In the lab, bulk CdF2 (Fm-3m) shows a band gap of 8.0 eV (approximate value).
Q: What does HSE06@PBE give for the (110) fluorite cadmium fluoride surface (9.4 Å film)?
A: The calculated VBM–CBM gap is 5.14 eV.

When BaLi2GeS4 (I-42m) is measured, the band gap is 3.66 eV (tetragonal).
Q: What does HSE06@PBE give for BaLi2GeS4 in I-42m?
A: The calculated VBM–CBM gap is 3.26 eV.

Task: estimate the vdW-DF-cx result for the (010) NiPtCo surface in Imm2 (7.3 Å film).
Answer: calculated VBM–CBM gap 0.00 eV

Q: What does LDA give for GaIn2AlTeSe3 in Cm?
A: The calculated VBM–CBM gap is 0.46 eV.

Q: What does GGA-PBE give for Cu5Au2 in C2/m?
A: The calculated VBM–CBM gap is 0.00 eV.

When BN (P-6m2) is measured, the optical gap is 5.83 eV (film, 1 layer, UV-vis absorption).
Q: What does LDA give for a 2D sheet of BN (boron nitride) in P-6m2 (3 layers)?
A: The calculated VBM–CBM gap is 4.25 eV.

In experiments on BaZrS3 (Pnma), the band gap is 1.73 eV (perovskite, direct, UV-Vis and photoluminescence).
Q: What does HSE06 give for perovskite BaZrS3 in Pnma?
A: The calculated VBM–CBM gap is 1.80 eV.

Q: What does rSCAN give for a 2D sheet of InCl (indium(I) chloride)?
A: The calculated VBM–CBM gap is 3.07 eV.

Q: What does PW91 give for the (11-20) Mn2SbBi surface in P-6m2 (8.4 Å film)?
A: The calculated VBM–CBM gap is 0.00 eV.

Q: What does GGA-PBE give for a thin film exposing the (100) face of Ni3CoSi4 (about 8 Å thick (on the ordered crystal's own axes))?
A: The calculated VBM–CBM gap is 0.00 eV.

Q: What does HSE03 give for the (100) InSc3N4 surface in I4/mmm (4.5 Å film)?
A: The calculated VBM–CBM gap is 2.04 eV.

Task: estimate the GGA-PBE result for a thin film exposing the (0001) face of Co (cobalt) (about 14 Å thick, with Ag for the outermost Co).
Answer: calculated VBM–CBM gap 0.00 eV

Task: estimate the GLLB-SC result for GaInPAs in Cm.
Answer: calculated VBM–CBM gap 0.71 eV

Q: What does HSE06 give for a (100)-oriented surface of HfSiSe (hafnium silicon selenide) in P4/nmm (3.6 Å film)?
A: The calculated VBM–CBM gap is 0.46 eV.

In the lab, ZnTe (P63mc) shows a band gap of 2.3 eV (nanostructure, micro-photoluminescence of single nanowires at room temperature).
Task: estimate the HSE06@PBE result for wurtzite zinc telluride in P6_3mc.
Answer: calculated VBM–CBM gap 1.94 eV

Q: What does HSE06@PBE give for the (010) surface of LaSbO4 in Pbcn (6.5 Å film)?
A: The calculated VBM–CBM gap is 4.39 eV.